Calculated properties

Task: estimate the DFT-r2SCAN result for VW5Ir2Pt4 (I-4m2).
Answer: formation energy from the elements -0.3 eV per atom

Q: What does DFT-HSE06 give for Ba2MgH2Se2 (I4/mmm)?
A: The mean atomic volume is 24 Å³ per atom.

Task: estimate the r2SCAN+rVV10 result for SbTeSe (C2/m).
Answer: formation energy from the elements -0.2 eV per atom

Task: estimate the DFT-r2SCAN result for Ti6AlSnO (Pmn21).
Answer: highest magnetic moment on any atom 0.19 μ_B, saturation magnetisation μ_0M_s 0.00 T and magnitude of the spin polarization at the Fermi level 3 %

Q: What does DFT-r2SCAN give for LiVO2(OH)2 (P21)?
A: The formation energy from the elements is -1.9 eV per atom.

Task: estimate the DFT-r2SCAN result for PrGeBO5 (P31).
Answer: bulk modulus K 148 GPa

Experiment gives GaN (P63mc) a formation enthalpy of -0.54 eV/atom.
Q: What does DFT-r2SCAN give for GaN (P63/mmc)?
A: The formation energy from the elements is -0.4 eV per atom.

Task: estimate the r2SCAN+rVV10 result for a (001) slab of CaMoS4 (C2/m).
Answer: ionisation energy I at the semilocal level 6.75 eV and χ (semilocal DFT) 5.42 eV

Task: estimate the RPBE result for a (110) slab of Ni3Si (I-4).
Answer: E_ads(H) from RPBE -0.25 eV, RPBE-calculated adsorption energy E_ads for OH -0.18 eV and relative adsorption energy E_ad(H) − E_ad(OH) at the RPBE level -0.07 eV

Q: What does DFT-r2SCAN give for BiScO3 (Pnma)?
A: The formation energy from the elements is -2.5 eV per atom.

Task: estimate the DFT-r2SCAN result for CsRbSm2S4 (Pmma) (remark: 4f moments left out).
Answer: total magnetic moment per atom 0.0 μ_B/atom

Task: estimate the r2SCAN+rVV10 result for a (110) slab of La3CS2 (I4/mmm).
Answer: workfunction 2.2 eV

Task: estimate the DFT-r2SCAN result for a (001) slab of Pt4CuAl (P21/m).
Answer: workfunction 5.5 eV

Task: estimate the DFT-r2SCAN result for HfSi (I41/amd) (slab: large) (remark: +0.71 eV on another face).
Answer: r2SCAN-calculated ΔΔE_ads(H − N) 0.96 eV

Task: estimate the r2SCAN+rVV10 result for Li4CdZnIn4Se4S6 (C2).
Answer: calculated band gap 2.2 eV

Q: What does DFT-r2SCAN give for RbCa2Th2Ti4VO16 (P21/c)?
A: The total magnetic moment per atom is 0.0 μ_B/atom.

Q: What does r2SCAN+rVV10 give for MoTe2O7 (P21/c)?
A: The formation energy from the elements is -1.5 eV per atom.

Task: estimate the r2SCAN+rVV10 result for VS2 (P31m) (remark: the magnetic order is undecided).
Answer: highest magnetic moment on any atom 0.99 μ_B, saturation magnetisation μ_0M_s 0.22 T and E(lowest non-FM order) − E(FM) 3 meV per magnetic atom

Q: What does r2SCANh give for LiBa8Al12AsO24 (P-43m)?
A: The mean atomic volume is 19 Å³ per atom.

Task: estimate the DFT-r2SCAN result for a (102) slab of LiHg2InS4 (I-4).
Answer: surface energy σ 0.4 J m-2

Q: What does r2SCAN+rVV10 give for the (20-21) surface of NaSbTe2 (P-3m1)?
A: The surface energy σ is 0.4 J m-2.

Task: estimate the RPBE result for a (100) slab of Ti3TaN4 (I4/mmm) (slab: large).
Answer: E_ads(H) from RPBE -0.31 eV

Q: What does RPBE give for a (010) slab of Lu7ZrNiCuGe6 (P-1) (remark: on (010))?
A: The E_a(N2(g) dissociative adsorption, RPBE) is 0.00 eV.

Task: estimate the DFT-r2SCAN result for TiP2O7 (P21/c).
Answer: mean atomic volume 13 Å³ per atom

Q: What does r2SCAN+rVV10 give for a (311) slab of HoErB8 (Cmmm)?
A: The surface energy σ is 2.4 J m-2.

Q: What does RPBE give for Mn3FeCo4Sb2 (I4/mmm) (reactions: hydrogen carbon monoxide, pH: 7)?
A: The DFT-RPBE U_L(H₂) is -0.51 V, the limiting potential of CO2's reduction to CO in RPBE is -0.82 V, the free energy of adsorption of H with the RPBE functional is 0.51 eV, the free energy that frees CO from the electrode in RPBE is 0.12 eV and the limiting potential of hydrogen evolution less that of CO2's reduction to CO in RPBE is 0.30 V.

Q: What does DFT-PBEsol give for TlSr2NbO6 (P21/c)?
A: The formation energy from the elements is -2.4 eV per atom.

Q: What does DFT-r2SCAN give for Cu6As (P63/m)?
A: The mean atomic volume is 12 Å³ per atom.

Task: estimate the DFT-r2SCAN result for CsHf8N11 (P-3m1).
Answer: bulk modulus K 57 GPa

Q: What does DFT-r2SCAN give for a (10-1) slab of MgUHf22O24N16 (Pm) (remark: may be polar)?
A: The surface energy σ is 1.4 J m-2.

Task: estimate the revTPSS result for IrPt (Pmmn).
Answer: calculated band gap 0.0 eV

Task: estimate the DFT-r2SCAN result for Hf(CN2)2 (Pbcn).
Answer: total magnetic moment per atom 0.0 μ_B/atom